Simulation summary

RuRh<sub>4</sub>Al<sub>5</sub> (P4/mmm); optB88-vdW; average volume per atom: 13.6 Å³ per atom
Co4Ni (Immm), +2.4% biaxial strain in the (100) plane; MEAM (force field) (remark: without LO-TO splitting); highest Γ-point phonon frequency: 298 1/cm
Ag2BeGeTe3Se (P1, #1); PBEsol; average volume per atom: 26.4 Å³ per atom
hexagonal CdS; PBEsol; average volume per atom: 24.9 Å³ per atom [experimental value: volume 25.12 Å³/atom (diffraction)]
NiAuTe (P4/nmm); HSE06 (remark: without LO-TO splitting); highest Γ-point phonon frequency: 181 1/cm
Ba3As2Sb (P-62m); PET-OMAD-S+D3(BJ) (machine-learned potential) (remark: without LO-TO splitting); highest Γ-point phonon frequency: 198 1/cm
In<sub>3</sub>Ga<sub>5</sub>P<sub>2</sub>As<sub>6</sub> (R3m), [1-100], [0001] shear strain component = +1.2%; GW (G0W0 from r2SCAN); theoretical band-gap energy: 0.78 eV
SrPtP (P63/mmc); HSE06 (remark: doubtful: it includes the strain energy of another functional's geometry); heat of formation: -1.19 eV per atom
ordered Ba<sub>0.5</sub>Ca<sub>0.5</sub>O (Pmma, No. 51); HSE06; theoretical band-gap energy: 3.66 eV
SrCa<sub>5</sub>S<sub>6</sub> (C2/m); PBEsol; lowest zone-center optical phonon frequency (negative if imaginary): 124.5 1/cm; one-third of the trace of the high-frequency dielectric tensor: 5.148; average lattice thermal conductivity at 300 K: 9.549 W m-1 K-1; orientation-averaged phonon thermal conductivity at 300 K for isotopically pure material: 9.802 W m-1 K-1; zero-frequency electronic refractive index (directional average): 2.269
Li4Se3S (P3m1); r²SCAN (remark: without LO-TO splitting); highest Γ-point phonon frequency: 357 1/cm
CdSb2 (I4122), -0.75% biaxial strain in the (110) plane; PBEsol; lowest zone-center optical phonon frequency (negative if imaginary): 31.50 1/cm
Cr<sub>2</sub>InB<sub>2</sub> (Cmmm), +4.5% strain applied along the [010] axis; r²SCAN; DOS within ~0.2 eV of E<sub>F</sub>: 0.698 states/eV per atom; energy relative to the unstrained structure: 11.25 meV atom⁻¹; uniaxial tensile stress (negative in compression): 7.217 GPa
LaZnGe<sub>2</sub>Si (I4mm); r2SCAN+SOC; average volume per atom: 20.2 Å³ per atom
LaAuN (P4/nmm); r²SCAN; lattice parameter a: 3.675 angstrom; lattice parameter c: 8.162 angstrom; density ρ: 10.54 g/cm^3; average distance from each atom to its closest neighbor: 2.379 angstrom
Ti<sub>4</sub>C<sub>3</sub>N (Pm-3m); BEEF-vdW; heat of formation: -1.11 eV per atom